At the GGA-PBEsol level, monoclinic In$_{3}$Al$_{3}$P$_{5}$Sb (Cm, monoclinic) shows a harmonic mean of the directional hole effective masses of 0.259 m0, a Hill-averaged shear modulus G$_{H}$ of 34.19 GPa, a Young's modulus (Voigt–Reuss–Hill average) of 88.13 GPa, a Poisson's ratio (Voigt–Reuss–Hill average) of 0.289 and a Vickers hardness (empirical model) of 5.163 GPa. According to HSE06 hybrid DFT, GaAlPAs (R3m) has a volume per atom of 22 Å^3/atom. At the AK13 level, monoclinic CaSnC$_{4}$N$_{4}$S$_{4}$ (C2, monoclinic) shows a calculated lowest direct bandgap of 3.675 eV. At the HSE06 hybrid DFT level, tetragonal Tl$_{2}$AsF$_{5}$ (I4mm, tetragonal) shows a volume per atom of 21 Å^3/atom. According to CHGNet 0.3.0 (machine-learned potential), cubic ZnPd$_{2}$Cu (Fm$\bar{3}$m, cubic) (remark: without LO-TO splitting) has a highest phonon wavenumber at q = 0 (without LO–TO splitting) of 145 1/cm. At the PET-OMat-S (machine-learned potential) level, MnInAl (Pmmm) shows a compression modulus of 98 GPa. According to PET-OMat-S+D3(BJ) (machine-learned potential), trigonal GeBiSe$_{3}$ (P$\bar{3}$1m, trigonal) has an elastic stiffness constant C$_{44}$ of 7.06 GPa, a maximum zone-centre phonon frequency ω$_{max}$ of the modelled cell of 309.7 1/cm and a Poisson's ratio (Voigt–Reuss–Hill average) of 0.297. According to HSE06+D3(BJ), monoclinic Re$_{3}$S$_{2}$SeTe$_{3}$ (Cm, monoclinic) (pressurized to 6 GPa) has a DOS near E$_{F}$ (about ±0.2 eV) of 0.326 states/eV per atom. At the HSE06 hybrid DFT level, ScNb2Mn3 (P4/mmm) (at 2 GPa) (remark: doubtful: the run may have ended in a false, metastable or unconverged electronic or spin state) shows a volume per atom of 16 Å^3/atom. According to EAM (force field), orthorhombic PtCuAl (Ama2, orthorhombic) (remark: without LO-TO splitting) has a highest phonon wavenumber at q = 0 (without LO–TO splitting) of 308 1/cm. According to OFR2, trigonal Ba$_{2}$SrHf$_{3}$O$_{9}$ (P$\bar{3}$m1, trigonal) has a volume per atom of 14 Å^3/atom. At the WC level, rhombohedral BaPdZn$_{2}$ (R$\bar{3}$m, rhombohedral) shows a DOS near E$_{F}$ (about ±0.2 eV) of 0.630 states/eV per atom and a ⟨v$_{F}$⟩ of 4.775 10⁵ m/s. At the r2SCAN meta-GGA level, tetragonal BeCN$_{2}$ (I$\bar{4}$m2, tetragonal) (uniaxial strain ε = -1% along [001]) shows a lattice constant a of 2.982 angstrom, a c-axis lattice parameter of 8.502 angstrom, a crystal density of 2.154 g/cm3, a mean nearest-neighbour distance of 1.352 angstrom, a shortest C–neighbor distance in the first coordination shell of 1.221 angstrom and a distance from C to its farthest first-shell neighbor of 1.221 angstrom. At the r²SCAN+SOC level, monoclinic Sr$_{3}$CaPt$_{4}$Ga$_{2}$ (C2, monoclinic) shows a ΔE$_{f}$ of -0.9 eV/atom. At the rVV10 level, monoclinic TiNbSe$_{4}$ (P2/m, monoclinic) (+2% biaxial strain in (001), no Poisson relaxation) shows a lowest zone-center optical phonon frequency (negative if imaginary) of 86.71 1/cm. According to r2SCAN meta-GGA, rhombohedral MgTiN$_{2}$ (R$\bar{3}$m, rhombohedral) ((0001) in-plane biaxial strain of +1%) has a volume per atom of 10 Å^3/atom. According to r²SCAN+SOC, rhombohedral InGa$_{3}$BBi$_{5}$ (R3m, rhombohedral) has a volume per atom of 31 Å^3/atom. At the SOGGA level, cubic SnAgGe (F$\bar{4}$3m, cubic) shows a lowest zone-center optical phonon frequency (negative if imaginary) of 102.7 1/cm. At the RS-DDH level, hexagonal LiY$_{2}$C$_{3}$O$_{9}$F (P$\bar{6}$m2, hexagonal) shows a calculated energy gap of 7.6 eV. At the DFT-LDA level, trigonal Rb$_{2}$NaRhI$_{6}$ (P$\bar{3}$m1, trigonal) shows a volume per atom of 37 Å^3/atom. At the r²SCAN+rVV10 level, tetragonal SrMgTiPt$_{2}$ (I$\bar{4}$m2, tetragonal) shows a DOS near E$_{F}$ (about ±0.2 eV) of 0.794 states/eV per atom. At the GGA-PBEsol level, orthorhombic Au$_{2}$Ag$_{2}$In$_{3}$Sn$_{5}$ (Fmm2, orthorhombic) shows a volume per atom of 24 Å^3/atom. At the r²SCAN+D3(BJ) level, monoclinic BaO$_{4}$ (P2/m, monoclinic) (remark: without LO-TO splitting) shows a highest phonon wavenumber at q = 0 (without LO–TO splitting) of 1213 1/cm. At the GGA-PBEsol level, KRb₃SeSO₆ (P3m1, No. 156) shows a compression modulus of 27 GPa. According to r2SCAN meta-GGA, orthorhombic Sc$_{2}$TiO (Cmmm, orthorhombic) has a ΔE$_{f}$ of -1.5 eV/atom. According to optB88-vdW, cubic zinc selenide (pressurized to 1 GPa) (remark: without LO-TO splitting) has a highest phonon wavenumber at q = 0 (without LO–TO splitting) of 201 1/cm. As measured, ZnSe (zinc blende, F-43m) at ambient pressure has a highest zone-centre phonon of 205 cm⁻¹ (powder, 300 K, Raman scattering). At the B1WC level, kesterite copper cadmium germanium selenide (I$\bar{4}$, tetragonal) shows a calculated energy gap of 0.9 eV. As measured, Cu2CdGeSe4 (α, stannite type, I-42m) has a band gap of 1.29 eV. At the HSE06 hybrid DFT level, K2MgTiTe4 (I-42m) shows a crystal density of 4.003 g/cm3, a mean nearest-neighbour distance of 2.887 angstrom, a lattice constant a of 8.760 angstrom, a c-axis lattice parameter of 7.144 angstrom and an average distance from the Ti site to its 4 nearest neighbors of 2.624 angstrom. According to LAK, rhombohedral BaMgAuAg (R3m, rhombohedral) has a volume per atom of 29 Å^3/atom. According to GGA-PBEsol, SrNbF7 (P21/m) (remark: doubtful) has an electron effective mass of 8.74 m0. According to HLE17, tetragonal Sc$_{3}$InN$_{4}$ (I4/mmm, tetragonal) has a calculated energy gap of 1.1 eV. At the DD-RSH-CAM level, hexagonal zinc telluride (P6$_{3}$mc, hexagonal) ((11$\bar{2}$0) in-plane biaxial strain of +1%) shows a calculated lowest direct bandgap of 2.358 eV. Measurements on ZnTe (P63mc) find a band gap of 2.3 eV (nanostructure, micro-photoluminescence of single nanowires at room temperature).